First-principles data

Al2SSe2 [Imm2] was studied in HSE06, where its volume equals 24 Å³/atom. Ta6C5 [C2/m] was studied in vdW-DF3-opt2, where its density of states within about 0.4 eV of the Fermi level equals 0.322 states/eV per atom. Within HSE06, Pt2CuAl [P4/mmm] is found to have a density of states within about 0.2 eV of the Fermi level of 0.153 states/eV per atom and a mean Fermi velocity of 8.690 10⁵ m/s. Sn2S3Se [P-1] was studied in r2SCAN+D3(BJ), where its formation energy equals -0.6 eV/atom. KCoSe2 [R3m] was studied in r2SCAN, where its lowest optical phonon at the zone centre (negative if imaginary) equals 104.4 cm⁻¹. Ba3SnS4 [Pmm2] (at 8 GPa) was studied in r2SCAN, where its theoretical smallest direct gap equals 1.486 eV. Within vdW-DF, InAlO3 [R32] (remark: doubtful: it includes the strain energy of another functional's geometry) is found to have a formation energy of -2.4 eV/atom. Within r2SCAN, ScGaN2 [R-3m] (remark: doubtful: the pseudopotential, basis or grid may have caused an error) is found to have a lowest optical phonon at the zone centre (negative if imaginary) of 130.4 cm⁻¹. ZnGa2SnAs4 [I-42m] was studied in vdW-DF3-opt1 (remark: doubtful: the gap is so narrow that the bands may be crossed or inverted), where its theoretical band gap equals 0.1 eV. In experiments on Sb2Se3 (Pnma), the highest zone-centre phonon is 213 cm⁻¹ (at 300 K, by Raman spectroscopy, on a single crystal). Within rVV10, orthorhombic Sb2Se3 [Pnma] (-3% isotropic strain within the (010) plane) (remark: without LO-TO splitting) is found to have a highest zone-center phonon frequency of 202 cm-1. In experiments on MgTiO3 (R-3), the thermal conductivity is 7.53 W/(m K) (commercial dielectric ceramic grade) and the thermal conductivity is 6.7 W/(m K) (ceramic, 298 K, 1.7% porosity). Within r2SCAN, lithium niobate-type MgTiO3 is found to have a lowest optical phonon at the zone centre (negative if imaginary) of 253.4 cm⁻¹, a mean lattice thermal conductivity at 300 K of 12.98 W/(m K), a lattice thermal conductivity across the c axis at 300 K of 13.06 W/(m K), a lattice thermal conductivity along the c axis at 300 K of 12.83 W/(m K) and a mean lattice thermal conductivity at 300 K with a single isotope of each element of 13.14 W/(m K). Within MACE-MPA-0 (machine-learned potential), Hf3NbC2N2 [Pmm2] is found to have a bulk modulus of 282 GPa. SnGeO4 [Pmmm] was studied in HSE06, where its longest distance from Sn to its first shell of neighbours equals 2.065 Å. Within MACE-MPA-0 (machine-learned potential), Mn2CoGa [P4mm] (remark: without LO-TO splitting) is found to have a highest zone-center phonon frequency of 209 cm-1. Within PBEsol, AgCu7 [P4/mmm] is found to have a bulk modulus of 159 GPa. Within PET-OMAD-S (machine-learned potential), PtBiS [P213] is found to have a bulk modulus of 110 GPa. AlVO4 [Cmcm] was studied in r2SCAN, where its formation energy equals -2.8 eV/atom. Within HSE06+D3(BJ), NiCuC4N4 [Cmcm] is found to have a largest spin moment on one atom of 0.737 μB. Within r2SCAN, KNbO2 [R3m] is found to have a theoretical band gap of 1.5 eV. Within PBEsol, LuCoC2 [Amm2] (under +1.5% shear between [001] and [010]) is found to have a density of states within about 0.2 eV of the Fermi level of 0.397 states/eV per atom, an energy relative to the unstrained cell of 1.163 meV/atom and a shear stress of 2.259 GPa. L21 VRu2Si was studied in WC (remark: not the ground state), where its density of states within about 0.2 eV of the Fermi level equals 0.812 states/eV per atom, its mean Fermi velocity equals 1.993 10⁵ m/s, its spin polarisation near the Fermi level equals 74.76 % and its largest spin moment on one atom equals 0.799 μB. CaIr2SiGe [I4mm] (+2% isotropic strain within the (100) plane) was studied in HSE06, where its theoretical band gap equals 0.0 eV. CsVOBr2Cl2 [C2] was studied in N12-SX, where its theoretical band gap equals 2.3 eV. BaSrMo2O8 [Pm] (+0.8% biaxial strain in the (100) plane) was studied in PBEsol, where its energy relative to the unstrained cell equals 0.310 meV/atom and its mean in-plane stress, positive in tension equals 0.388 GPa. YTiCu2 [P4/mmm] was studied in HSE06 (remark: doubtful), where its lowest optical phonon at the zone centre (negative if imaginary) equals 121.1 cm⁻¹. RuPdAs [P4/nmm] was studied in PBEsol, where its volume equals 15 Å³/atom. Within r2SCAN, Ag2Au2SnPbO4 [C2] (+1% biaxial (001) strain at constant perpendicular cell length) is found to have a theoretical smallest direct gap of 1.301 eV. ZrV3N4 [I4/mmm] was studied in HSE06 (remark: doubtful: it includes the strain energy of another functional's geometry), where its formation energy equals -1.1 eV/atom. BaSrCd2O2S2 [P3m1] was studied in HSE06, where its theoretical band gap equals 3.0 eV. AuNi2In [I-4m2] was studied in PET-OMat-S (machine-learned potential), where its shear modulus (Hill average) equals 27.54 GPa, its Young's modulus (Hill average) equals 77.44 GPa, its elastic constant C11 equals 156.7 GPa, its elastic constant C12 equals 141.6 GPa, its elastic constant C13 equals 116.6 GPa and its elastic constant C33 equals 171.8 GPa. YAgAs [P-6m2] was studied in LDA, where its volume equals 20 Å³/atom. Hf2VMo2 [R-3m] (+2.4% uniaxial strain along [11-20]) was studied in r2SCAN, where its lattice constant a equals 4.626 Å, its lattice constant c equals 13.89 Å, its density equals 11.40 g/cm³, its mean distance to the nearest neighbour equals 2.684 Å, its shortest distance from V to its first shell of neighbours equals 2.797 Å and its longest distance from V to its first shell of neighbours equals 3.196 Å.